Simulation summary

## Bi2RuFeO6 [R3], (0001) biaxial strain, ε = +1%
PET-OMat-S (machine-learned potential) results
atomic volume: 13.3 Å³ per atom

## Ga5Al3Se8 [P3m1]
PBE+D3(BJ) results
atomic volume: 24.5 Å³ per atom

## LaZn3Si2 [P6/mmm]
DFT-PBE results
frequency of the lowest Γ-point optical mode (negative values denote imaginary frequencies): 38.48 cm-1

## Mg4Zn3O7 [R3m], P = 8 GPa
mBJ results
CBM effective mass: 0.48 m0

## HfSSe [P3m1]
PBE+D3(BJ) results
stiffness matrix element C33: 44.55 GPa
stiffness matrix element C44: 13.06 GPa

## RuIrCo [Imm2], -0.8% uniaxial deformation along [001]
DFT-PBE results
near-Fermi-level density of states (DOS, window half-width ≈ 0.2 eV): 1.135 states/eV per atom
average Fermi velocity: 3.835 10⁵ m/s
spin polarization P close to the Fermi level: -19.34 %
maximum site-projected spin moment: 0.935 μB
strain energy per atom: 1.321 meV per atom
tension-positive uniaxial stress: -3.956 GPa

## Cd3ZnSe4 [P-43m]
CHGNet 0.3.0 (machine-learned potential) results
atomic volume: 28.2 Å³ per atom

## Bi2AuCuS4 [Pm], (001) biaxial strain, ε = -0.75%
MACE-MPA-0 (machine-learned potential) results
strain energy per atom: 0.540 meV per atom
average in-plane stress (tensile positive): -0.514 GPa

## Zn2SSe [P3m1]
Stillinger-Weber (force field) results
atomic volume: 21.4 Å³ per atom

## ZrSSe, free-standing 2D crystal, biaxially strained in plane by +0.5%
DFT-PBEsol results
strain energy per atom: 0.338 meV per atom
average in-plane stress σ2D (+ tensile, − compressive): 0.433 N/m

## ZnSb2P2I2 [R3m]
rVV10 results
calculated density: 4.863 g/cm3
⟨dNN⟩: 2.728 Å
a-axis lattice constant: 4.000 Å
c: 92.37 Å
mean distance between the antimony site and the 3 closest atoms: 2.818 Å

## Li4HgGeO4 [C2/m], P = 3 GPa
DFT-PBEsol results
near-Fermi-level density of states (DOS, window half-width ≈ 0.2 eV): 0.158 states/eV per atom

## HfZrO4 [Pc], (001) biaxial strain, ε = +1.6%
DFT (r2SCAN) results
maximum distance from Zr to its first-shell neighbors: 2.279 Å
εzz (z normal to the (001) plane): -1.057 %

## GeSi2N4 [Cc]
DFT-PBEsol results
minimum first-shell distance around N: 1.722 Å
maximum distance from N to its first-shell neighbors: 1.846 Å

## Hg2MgZn3Se6 [P1], ordered P1 structure with 50% unlike-atom pairs
DFT-PBEsol results
a-axis lattice constant: 7.157 Å
b-axis lattice constant: 7.161 Å
c: 7.171 Å
calculated density: 6.061 g/cm3
⟨dNN⟩: 2.486 Å

## simple cubic Si, P = 10 GPa
PET-OMAD-S (machine-learned potential) results
bulk modulus: 145 GPa
observed: Si (cubic, Fd-3m) at ambient pressure: bulk modulus 100 GPa

## In4AlSb5 [R3m]
PET-MAD-S 1.6 (machine-learned potential) results
remark: without LO-TO splitting
highest-frequency Γ mode without LO–TO splitting: 308 cm-1

## Ru5GeSi4 [R-3m], +3.6% [1-100]/[11-20] shear strain
DFT-PBEsol results
near-Fermi-level density of states (DOS, window half-width ≈ 0.2 eV): 0.143 states/eV per atom
strain energy per atom: 5.679 meV per atom
shearing stress (τ): 4.061 GPa

## AuGaSeTe [P-6m2]
DFT (LDA) results
near-Fermi-level density of states (DOS, window half-width ≈ 0.2 eV): 0.405 states/eV per atom

## gamma-TiCu [P4/nmm], -0.8% uniaxial strain along [100]
SevenNet-l3i5 (machine-learned potential) results
atomic volume: 14.4 Å³ per atom
observed: unstrained TiCu (P4/nmm): volume 14.22 Å³/atom (diffraction)

## CdSnO2 [P4mm]
rev-vdW-DF2 results
computed direct band gap: 1.145 eV

## TiNiCuAl [P4mm]
DFT-PBE results
remark: doubtful
net spin moment: 0.14 Bohr magnetons per atom

## PbCdS2 [R3m]
SevenNet-l3i5 (machine-learned potential) results
atomic volume: 30.9 Å³ per atom

## CuAu-ordered Ga2AsSb [P-4m2], (001) biaxial strain, ε = +3%
PET-OMat-S (machine-learned potential) results
frequency of the lowest Γ-point optical mode (negative values denote imaginary frequencies): 65.06 cm-1